Computed values

BEEF-vdW gives Ti3AlC2 (P63/mmc, no. 194) a volume of 12.7 Å³ per atom.

vdW-DF-cx gives CoCO3 (R-3c, no. 167) an energy of formation of -1.15 eV per atom. Measurements on it find a formation enthalpy of -713 kJ/mol, or -1.478 eV/atom (298 K).

r²SCAN+rVV10 predicts that chalcopyrite LiInTe2 has an energy of formation of -0.75 eV per atom.

r²SCAN+rVV10 predicts that Ni4B3 (Pnma, no. 62) has a cohesive energy of 5.80 eV per atom.

rev-vdW-DF2 gives RbPSe6 (Pca21, no. 29) a lattice constant a of 11.889 Å, a lattice constant b of 6.796 Å and a lattice constant c of 11.257 Å. When RbPSe6 (Pca21) is measured, a = 11.776, b = 6.858, c = 11.46 Å (293 K, diffraction, on the paper's own axes).

B3LYP predicts that HoPt3 (Pm-3m, no. 221) has an energy of formation of -1.23 eV per atom.

r²SCAN gives ZrAu2 (I4/mmm, no. 139) an energy of formation of -0.64 eV per atom.

r²SCAN0 gives BiCuOSe (P4/nmm, no. 129) a volume of 17.1 Å³ per atom.

HSE06 gives NaYbP2S6 (P-1, no. 2) a theoretical band gap of 1.60 eV.

r²SCAN gives Ba2YCu4O8 (Cmmm, no. 65) an energy of formation of -1.90 eV per atom.

AM05 gives KOs2O6 (Fd-3m) a lattice constant a of 10.107 Å. Experimentally, KOs2O6 (Fd-3m) has a = 10.101 Å (cubic beta-pyrochlore, X-ray diffraction).

r²SCAN gives Rb(H2SeO3)(HSeO3) (P212121, no. 19) a cohesive energy of 3.58 eV per atom.

vdW-DF-cx predicts that spinel CdCr2O4 (Fd-3m) (remark: without LO-TO splitting) has a top optical phonon of 658 cm⁻¹. Measurements on CdCr2O4 (Fd-3m) find a highest zone-centre phonon of 647 cm⁻¹ (cubic spinel, single crystal, 290 K, Raman scattering).

HSEsol gives rutile SnO2 (P42/mnm, no. 136) a theoretical band gap of 3.07 eV. Experimentally, SnO2 (P42/mnm) has a band gap of 3.5 eV (approximate).

HSE06 predicts that LuCoC2 (Amm2, no. 38) has a volume of 11.3 Å³ per atom.

r²SCAN+D4 gives Ti2GaN (P63/mmc) an isotropic shear modulus of 123 GPa, an isotropic Young's modulus of 299 GPa, an isotropic Poisson's ratio of 0.215, an elastic constant C11 of 333 GPa, an elastic constant C12 of 83.7 GPa and an elastic constant C13 of 108 GPa.